| Crystal | Space group | System | expt. | Functional | Remark | Result |
|---|---|---|---|---|---|---|
| Al$_{3}$CuNi$_{2}$ | P4/mmm | (110) slab, 6.1 Å thick | - | r²SCAN | - | electron work function 4.76 eV |
| CdGa$_{4}$SSb$_{4}$ | R3m | (11-20) slab, 8.6 Å thick | - | MS0 | doubtful: it includes the strain energy of another functional's geometry | surface energy 0.52 J/m2 |
| ordered Sc$_{0.2}$In$_{0.6}$Al$_{0.2}$N | Imm2 | - | - | PBEsol | - | hole effective mass (harmonic mean over directions) 0.691 m₀; VRH shear modulus G 54.92 GPa; polycrystalline Young's modulus (Hill) 147.0 GPa; Poisson's ratio (Hill) 0.338; polycrystalline longitudinal elastic wave velocity v$_{l}$ 6.253 km/s |
| Ga$_{4}$Ir$_{2}$Sr$_{3}$ | C2/m | - | - | PBEsol | - | shortest interatomic distance d$_{min}$ 2.455 Å |
| Rb3SF | Pm-3m | - | - | PET-MAD-S 1.6+D3(BJ) (machine-learned potential) | - | volume per atom 29.1 Å^3/atom |
| ordered Hf$_{0.5}$Zr$_{0.5}$As$_{0.5}$P$_{0.5}$ | P-6m2 | - | - | r²SCAN | - | volume per atom 19.1 Å^3/atom |
| magnesium indium selenide | Fd-3m | neutral missing Se atom (v$_{\mathrm{Se}}$), relative to the pure elements, supercell of 28 atoms | - | PBEsol | - | defect formation enthalpy ΔH$_{f}$ 2.30 eV |
| perovskite CaMoO$_{3}$ | - | Ta-for-Mo substitution (Ta$_{\mathrm{Mo}}$), substituted fraction x = 1/8 | - | PBEsol | - | DOS within ~0.4 eV of E$_{F}$ 0.469 states/eV per atom |
| CoCr$_{4}$CuS$_{8}$ | F-43m | neutral H in an interstitial position (H$_{\mathrm{i}}$), relative to the pure elements, supercell of 28 atoms | - | PBEsol | doubtful | defect formation enthalpy ΔH$_{f}$ 0.21 eV |
| AlCa$_{6}$Zn | C2/m | neutral Ca-on-Zn antisite (Ca$_{\mathrm{Zn}}$), 32-atom supercell | - | r²SCAN | - | average nearest-neighbor outward relaxation at the defect site 0.263 Å; maximum change in position of a host atom 0.274 Å |
| Pt3Ag | R-3m | (11-20) surface, 6.9 Å film | - | PBEsol | - | DOS within ~0.2 eV of E$_{F}$ 1.386 states/eV per atom |
| AlB2-type CrB2 | P6/mmm | - | ordered moment 0.5 μB (hexagonal C32 (AlB2-type), single crystal, for Cr, neutron scattering) | v2-sregTM | - | DOS within ~0.4 eV of E$_{F}$ 0.514 states/eV per atom; near-E$_{F}$ spin polarization 49.04 %; maximum local spin moment 1.807 μ_B |
| Ni$_{5}$Pd$_{2}$Pt$_{2}$ | C2/m | - | - | HSE06 | - | total magnetic moment per atom 0.68 μB/atom |
| ordered PbS$_{0.6}$Se$_{0.4}$ | I4/mmm | - | - | PBEsol | - | bulk modulus 57 GPa |
| HfNi$_{2}$Si$_{2}$ | I4/mmm | Pd-for-Si substitution (Pd$_{\mathrm{Si}}$), 5.56% Pd doping | - | rev-vdW-DF2 | - | DOS within ~0.4 eV of E$_{F}$ 0.580 states/eV per atom |
| GeRhSc$_{2}$Si | C2/m | - | - | MACE-MPA-0 (machine-learned potential) | without LO-TO splitting | highest optical phonon frequency at Γ 383 1/cm |
| BaCoO$_{8}$Te$_{2}$ | C2/m | (100) slab, 12.7 Å thick | - | r²SCAN+rVV10 | - | E$_{vac}$ − E$_{VBM}$ 5.23 eV |
| Ti2CoIn | C2/m | - | - | PET-OMat-S (machine-learned potential) | - | formation enthalpy -0.29 eV per atom |
| AuGeP2 | I-42d | (110) surface, 9.8 Å film | - | r²SCAN | - | electron work function 5.19 eV |
| Pd$_{2}$ScTi | P4/mmm | (110) slab, 8.9 Å thick | - | PET-OMat-S (machine-learned potential) | - | surface energy 1.17 J/m2 |
| τ-B$_{6}$Co$_{23}$ | - | Ge-for-Co substitution (Ge$_{\mathrm{Co}}$) (next to 3 B), substituted fraction x = 1/23 | - | r²SCAN+rVV10 | doubtful: it includes the strain energy of another functional's geometry | substitutional energy 1.07 eV |
| ordered Ba$_{1.5}$Sr$_{0.5}$SH$_{2}$ | Cm | - | - | r²SCAN | - | aggregate shear-wave velocity V$_{S}$ 2.397 km/s; Θ$_{D}$ (elastic) 272.3 K |
| Nb3Ru4Ga | R-3m | Pd substituting for Ru (next to 3 Ga, 5 Nb and 6 Ru), 25% Pd | - | LAK | doubtful: the cell isn't fully relaxed | DOS within ~0.4 eV of E$_{F}$ 0.734 states/eV per atom |
| CoRhTaZn | I-4m2 | - | - | r²SCAN-L | doubtful: it includes the strain energy of another functional's geometry | formation enthalpy -0.35 eV per atom |
| Co3Zn | P4/mmm | (110) surface, 5.3 Å film | - | SOGGA | - | DOS within ~0.2 eV of E$_{F}$ 1.291 states/eV per atom; maximum local spin moment 1.866 μ_B |
| barium yttrium tantalate | I4/m | (100) slab, 11.8 Å thick | - | PBEsol | - | E$_{vac}$ − E$_{VBM}$ 5.62 eV |
| ordered Cd$_{0.4}$Zn$_{0.6}$Te | R3m | neutral Zn-on-Te antisite (Zn$_{\mathrm{Te}}$) (site 4 of 5), relative to the pure elements, supercell of 40 atoms | - | OFR2 | doubtful: it includes the strain energy of another functional's geometry | defect formation enthalpy ΔH$_{f}$ 3.33 eV |
| Ir$_{3}$Mn | P-6m2 | Cu-for-Mn substitution (Cu$_{\mathrm{Mn}}$), substituted fraction x = 1/9 | - | r²SCAN | - | substitutional energy 1.05 eV |
| ordered Co$_{2}$Si$_{0.5}$Ge$_{0.5}$ | Pmn2$_{1}$ | - | - | PBEsol | - | DOS within ~0.4 eV of E$_{F}$ 1.073 states/eV per atom; near-E$_{F}$ spin polarization -7.88 %; maximum local spin moment 0.380 μ_B; alloy formation enthalpy from the Pnma parent compounds Co$_{2}$Si and Co$_{2}$Ge 8.989 meV atom⁻¹ |
| Ba3V2O8 | R-3m | Y substituting for V, 1 in 4 | undoped Ba3V2O8 (rhombohedral, R-3m): optical gap 4.0 eV (fundamental absorption boundary, optical absorption) | GW (G0W0@PBE) | - | calculated largest eigenvalue gap in the neighborhood of the Fermi level 5.738 eV; calculated gap between the highest occupied and lowest unoccupied levels 5.738 eV |
| α-La$_{2}$O$_{6}$W | - | (100) slab, 11.0 Å thick | - | r²SCAN | - | E$_{vac}$ − E$_{VBM}$ 7.13 eV |
| InPd$_{4}$Sr | F-43m | Co-for-Pd substitution (Co$_{\mathrm{Pd}}$), substituted fraction x = 1/16 | - | PBEsol | - | DOS within ~0.4 eV of E$_{F}$ 0.548 states/eV per atom; near-E$_{F}$ spin polarization -23.68 %; total spin magnetic moment of the cell 2.176 μ_B; maximum local spin moment 1.712 μ_B |